Lattice constant a: theory against experiment

K5AuP2 (P63/mmc)
- calculated, DFT-PBEsol: 5.597 Å
- calculated, DFT-HSE06: 5.674 Å
- measured: 5.636 Å (diffraction)

BaMgAsF (P4/nmm)
- calculated, DFT-HSE06: 4.393 Å
- calculated, DFT-r2SCAN: 4.397 Å
- measured: 4.386 Å (LaOAgS-type (1111) tetragonal, 293 K, powder XRD)

CaC2-I
- calculated, DFT-r2SCAN: 3.872 Å
- calculated, DFT-PBE: 3.895 Å
- measured: 3.87 Å (C11 tetragonal)
- measured: 3.886 Å (powder, diffraction)

half-Heusler LiMgN
- calculated, DFT-PBEsol: 4.965 Å
- calculated, DFT-HSE06: 4.949 Å
- calculated, DFT-PBE: 5.009 Å
- calculated, DFT-r2SCAN: 4.955 Å
- measured: 4.97 Å (filled zincblende)
- measured: 4.955 Å (experimental value quoted from Kuriyama and co-workers)
- measured: 4.995 Å (MgAgAs type)

Zr3GeO8 (I-42m)
- calculated, DFT-PBEsol: 5 Å
- calculated, DFT-PBE: 5.046 Å
- calculated, DFT-r2SCAN: 5.015 Å
- calculated, DFT-HSE06: 5.003 Å
- measured: 5.005 Å (neutron diffraction)

FeGa (R-3m)
- calculated, DFT-r2SCAN: 12.46 Å
- calculated, DFT-PBEsol: 12.24 Å
- measured: 12.437 Å (powder diffraction refinement)

HfCo2Ga (Fm-3m)
- calculated, DFT-r2SCAN: 5.987 Å
- calculated, DFT-PBEsol: 5.939 Å
- measured: 6.032 Å (298 K)

10H-SiC (P3m1)
- calculated, DFT-PBEsol: 3.079 Å
- calculated, DFT-HSE06: 3.071 Å
- calculated, DFT-r2SCAN: 3.077 Å
- calculated, DFT-PBE: 3.094 Å
- calculated, DFT (LDA): 3.059 Å
- measured: 3.08 Å (10H)
- measured: 3.079 Å (α-SiC X, hexagonal)